Computed values

Within LDA, SiGe [R3m] is found to have a cell volume per atom of 21.1 Å³/atom.

Within rev-vdW-DF2, Cd2Bi2Te5 [P-3m1] is found to have a cell volume per atom of 33.8 Å³/atom.

Within PBEsol, Ti3NiSi4 [Pm] (+1% biaxial strain in the (001) plane) is found to have a cell volume per atom of 13.8 Å³/atom.

LaTaTe [P4/nmm] (at p = 8 GPa) was studied in PBE, where its cell volume per atom equals 26.3 Å³/atom.

Co2PtPd [Cmmm] was studied in EAM (force field), where its cell volume per atom equals 13.0 Å³/atom.

Sc3BSn [Pm-3m] was studied in revTPSS, where its cell volume per atom equals 19.8 Å³/atom. When it is measured, the volume is 19.10 Å³/atom (diffraction).

Within PET-OMAD-S (machine-learned potential), ordered Ba0.5Sr0.5HfO3 [P4/mmm] ((001) in-plane biaxial strain of +1.5%) is found to have a cell volume per atom of 14.4 Å³/atom.

Within PBEsol, ordered In1.5Ga1.5N2As [Cm] ((001) in-plane biaxial strain of +2%) is found to have a cell volume per atom of 17.1 Å³/atom.

Within PBE, CuPt-ordered In0.5Ga0.5Sb ((0001) in-plane biaxial strain of -0.8%) is found to have a cell volume per atom of 32.6 Å³/atom.

Within r²SCAN, ordered Cd0.5Zn0.5O [Cm] ((001) in-plane biaxial strain of -4.5%) is found to have a cell volume per atom of 13.5 Å³/atom.

tetragonal lead titanium oxide was studied in r²SCAN, where its cell volume per atom equals 13.0 Å³/atom. When PbTiO3 (P4mm) is measured, the volume is 12.68 Å³/atom (298 K, diffraction).

Within PBEsol, Hf3TiO8 [Cmmm] is found to have a cell volume per atom of 10.2 Å³/atom.